Computed values

DFT-r2SCAN gives tetragonal IrCrTa2 (space group #123) a volume of 15 Å³ per atom.
PET-OMAD-S (machine-learned potential) gives monoclinic BiYK2S4 (space group #10) (under uniaxial strain of +2.25% in the [100] direction) an energy relative to the unstrained cell of 2.814 meV/atom and a uniaxial stress, positive in tension of 1.566 GPa.
MACE-MPA-0 (machine-learned potential) predicts that RbRhSe2 (space group R-3m) has a shear modulus (Hill average) of 24.55 GPa, a Young's modulus (Hill average) of 62.98 GPa, an elastic constant C11 of 99.41 GPa, an elastic constant C12 of 32.62 GPa, an elastic constant C13 of 30.37 GPa and an elastic constant C33 of 61.40 GPa.
HSEsol predicts that C49 TiSi2 (space group #63) has a volume of 14 Å³ per atom. Measurements on TiSi2 (Fddd) find a volume of 14.14 Å³/atom (diffraction).
DFT-r2SCAN gives Sb2TlO4F (space group C2/m) a mean electron mass of 0.70 electron masses.
PET-MAD-S 1.6 (machine-learned potential) predicts that tetragonal ZnAu4Li3 (space group #123) has an energy of formation of -0.5 eV per atom.
DFT (LDA) gives rhombohedral Pb5Hg2S4Se3 (space group #160) a volume of 24 Å³ per atom.
DFT-PBEsol predicts that orthorhombic Ag4BrCl3 (space group #38) (remark: doubtful) has a mean electronic relative permittivity of 4.168 and a long-wavelength refractive index (mean over directions) of 2.042.